Computed values

* BaSrPbSnO6 (I-4): GGA-PBE (remark: without LO-TO splitting) ω_max(Γ) 629 cm^-1
* FeCo2Pd (Pmm2, No. 25): EAM (force field) (remark: without LO-TO splitting) ω_max(Γ) 280 cm^-1
* LaYLu2O6 (P4/mmm, No. 123): MACE-MPA-0 (machine-learned potential) (remark: without LO-TO splitting) ω_max(Γ) 787 cm^-1
* In4P2AsSb (R3m, No. 160): r2SCAN+SOC (remark: without LO-TO splitting) ω_max(Γ) 318 cm^-1
* boron nitride (BN), free-standing 2D crystal: PET-OMAD-S+D3(BJ) (machine-learned potential) (remark: without LO-TO splitting) ω_max(Γ) 1342 cm^-1
* nickel disilicide (NiSi2) (Fm-3m, No. 225): GGA-PBEsol (remark: without LO-TO splitting) ω_max(Γ) 330 cm^-1
* GeSi3 (R3m): SCAN (remark: without LO-TO splitting) ω_max(Γ) 503 cm^-1; vs experiment: Si0.75Ge0.25 (diamond-type random alloy, Fd-3m): highest zone-centre phonon 502 cm⁻¹ (film, 300 K, Raman scattering)
* GeSi5N8 (Pm, No. 6), -1.2% (100) biaxial strain: GGA-PBEsol (remark: without LO-TO splitting) ω_max(Γ) 1052 cm^-1
* cubic aluminum antimonide: GGA-PBE (remark: without LO-TO splitting) ω_max(Γ) 303 cm^-1; vs experiment: highest zone-centre phonon 319 cm⁻¹ (infrared reststrahlen reflectivity)
* Ca4InBi (P4mm, No. 99): GGA-PBE (remark: without LO-TO splitting) ω_max(Γ) 207 cm^-1
* CaSrO4 (I422), +3% uniaxial strain along [001]: optB86b-vdW (remark: without LO-TO splitting) ω_max(Γ) 834 cm^-1
* frohbergite (iron ditelluride), -2% strain applied along the [010] axis: GGA-PBE (remark: without LO-TO splitting) ω_max(Γ) 272 cm^-1
* MnP-type iridium monosilicide (Pnma, No. 62): GGA-PBE (remark: without LO-TO splitting) ω_max(Γ) 419 cm^-1
* VMoN2 (P3m1, No. 156): SevenNet-l3i5 (machine-learned potential) (remark: without LO-TO splitting) ω_max(Γ) 683 cm^-1
* InAlN2 (P3m1), +1.5% biaxial strain in the (0001) plane, other dimensions held: DFT-LDA (remark: without LO-TO splitting) ω_max(Γ) 697 cm^-1
* CdSnS3 (R32, No. 155): GGA-PBEsol (remark: without LO-TO splitting) ω_max(Γ) 326 cm^-1
* HgZnSeTe (R3m), +2.4% biaxial strain in the (0001) plane: Stillinger-Weber (force field) (remark: without LO-TO splitting) ω_max(Γ) 284 cm^-1
* cubic lanthanum oxide (Ia-3, No. 206), ε_biax = +2.4% in the (111) plane, all other strains zero: r²SCAN (remark: without LO-TO splitting) ω_max(Γ) 487 cm^-1; vs experiment: unstrained La2O3 (P-3m1): highest zone-centre phonon 408 cm⁻¹ (single crystal, Raman spectroscopy)
* In3PAsSb (Imm2): GGA-PBEsol (remark: without LO-TO splitting) ω_max(Γ) 284 cm^-1
* Ge2Sn5C5 (Cm, No. 8): PET-OMAD-S (machine-learned potential) (remark: doubtful: it relaxed to a cell whose proportions differ from the given one's by over 8%; without LO-TO splitting) ω_max(Γ) 1124 cm^-1
* PbSi3 (R3m): GGA-PBEsol (remark: without LO-TO splitting) ω_max(Γ) 451 cm^-1
* InBAsSb (Pmm2): GGA-PBEsol (remark: without LO-TO splitting) ω_max(Γ) 625 cm^-1
* zinc-blende silicon carbide, pressurized to 4 GPa: GGA-PBE (remark: without LO-TO splitting) ω_max(Γ) 791 cm^-1; vs experiment: SiC (3C (zinc blende), F-43m) at ambient pressure: highest zone-centre phonon 797.5 cm⁻¹ (292 K, FTIR reflectance)
* indium monotelluride (InTe) (P63/mmc, No. 194), -3.6% (0001) biaxial strain: PBE+D3(BJ) (remark: without LO-TO splitting) ω_max(Γ) 213 cm^-1